First-principles data

At the BEEF-vdW level, GaBr2I in P-1 shows a bulk modulus of 6 GPa.
According to MS-B86bl, Ga5As4P in Imm2 has a mean electron mass of 0.05 electron masses.
According to hybrid DFT (HSE06), intermetallic RuIn2 in Fddd (3 GPa) has a lowest optical phonon at the zone centre (negative if imaginary) of 45.51 cm⁻¹.
Experimentally, SrO (Fm-3m) has a bulk modulus of 89.28 GPa (298 K, isothermal). At the AFQMC level, rock-salt SrO shows a bulk modulus of 92 GPa.
According to DFT (r2SCAN), CdPdAu6 in I4/mmm (at 6 GPa) has a lowest optical phonon at the zone centre (negative if imaginary) of 57.46 cm⁻¹.
According to DFT (PBEsol), yttrium gold nickel germanide (YAuNiGe2) in I-4m2 has an energy of formation of -0.60 eV per atom.
According to AM05, intermetallic RuTiAl in I4mm (remark: doubtful: it includes the strain energy of another functional's geometry) has an energy of formation of -0.57 eV per atom.
At the GFN1-xTB (tight binding) level, In4P3Sb in Amm2 shows a lowest optical phonon at the zone centre (negative if imaginary) of -31.62 cm⁻¹.
According to hybrid DFT (HSE06), intermetallic SrCaZn2Sn2 in P3m1 (remark: doubtful: it relaxed to a cell whose proportions differ from the given one's by over 8%) has a density of states within about 0.2 eV of the Fermi level of 0.092 states/eV per atom.
At the hybrid DFT (HSE06) level, Ba2LaSbO6 in C2/m (on the lattice of Ba2LaBiO6) shows a theoretical band gap of 5.31 eV.
At the DFT (PBEsol) level, MoInO4 in I41md shows a net moment of 0.15 μB per atom.
According to DFT (r2SCAN), cesium silver palladium oxide (CsAgPdO2) in C2/m (using the CsKPdO2 cell parameters) (remark: doubtful: so small a gap may close between the k-points) has a theoretical band gap of 0.07 eV.
According to DFT (r2SCAN), B19 TiAu in Pmma has a net moment of 0.57 μB per atom.
According to DFT (PBEsol), hafnium zirconium nitride (HfZr3N4) in Pm-3m has an energy of formation of -1.92 eV per atom.
In the lab, CuGaS2 (I-42d) shows a volume of 18.75 Å³/atom (diffraction). At the DFT-LDA level, chalcopyrite CuGaS2 in I-42d shows a volume of 17.9 Å³ per atom.
At the WC level, Zn2Mg2SeS3 in C2 (remark: doubtful: it includes the strain energy of another functional's geometry) shows an energy of formation of -1.07 eV per atom.